Simulation summary

1. PbTi₂SnO₆ (P1̄, triclinic): r2SCAN+rVV10 mass per unit volume 5.98 g/cm^3, formation energy with respect to competing phases 36 meV/atom, cohesive energy 5.93 eV per atom
2. HfNF (Fdd2, orthorhombic): HSE06 theoretical VBM–CBM gap 4.32 eV
3. Sm₂RhSi₂ (C2/m, monoclinic): r2SCAN cell volume per atom 20.7 A^3/atom
4. LiPtGa₂ (Fm3̄m, cubic): PBE E_form -0.61 eV per atom
5. 4H-SiC, doped with 10^18.1 cm⁻³ Al, grown at 1350 °C with anion share 1: HSE06 defect energies in mass action log10 of the free hole concentration p in cm⁻³ 17.12, base-10 logarithm of the compensating charge per cubic centimeter 12.11, dopant supersaturation -0.525 eV
6. HF/trifluoroacetic acid at 120 °C and 10000 Pa: our DFT code (PBE-D3) (remark: the pressure is the additive's, beside 1,000 Pa of HF) helper's saddle-point energy on nitride -0.64 eV, nitride etch rate via the additive pathway normalized to the total nitride etch rate 1, energy of the additive-mediated transition state on the oxide surface 0.03 eV, log₁₀ of the nitride selectivity S_nitride 8.20
7. LiCuNb2S4 (R-3m), (0001) surface: r2SCAN ionization potential 2.33 eV
8. ZnIn₂Se₄ (Pmm2, orthorhombic): HSE06 theoretical VBM–CBM gap 1.04 eV; vs expt.: ZnIn2Se4 (phase not stated): band gap = 1.82 eV (one of three discrepant reported values)
9. NaNi₃O₆ (Cmcm, orthorhombic): r2SCAN+U mass per unit volume 4.25 g/cm^3
10. lanthanum on a film of 2 MgS atomic layers on (110)-oriented InP: our DFT code (r2SCAN) electron barrier Φ_e 1.02 eV
11. CuScS2 (P3m1), no spin: r2SCAN+rVV10 E_form -1.50 eV per atom
12. BaCdI4 (P4/nbm): HSE06+D3 E_form -1.34 eV per atom
13. (001)-oriented SmRuSi surface (P4/nmm, tetragonal): RPBE H adsorption energy (RPBE) -0.11 eV
14. GaSb (Tl knock-on, strain +2.5%): VASP (LDA) threshold electron energy for displacement 462 keV, vacancy–interstitial pair formation energy 3.09 eV, recombination barrier 0.364 eV, Ω_rel (pair) -4.20 Å3
15. CaCuAs (P-6m2), (0001) surface: r2SCAN vacuum work function 1.61 eV
16. chalcopyrite CuAlSe₂: HSE06+D3 cell volume per atom 21.0 A^3/atom; vs expt.: volume = 21.54 Å³/atom (diffraction)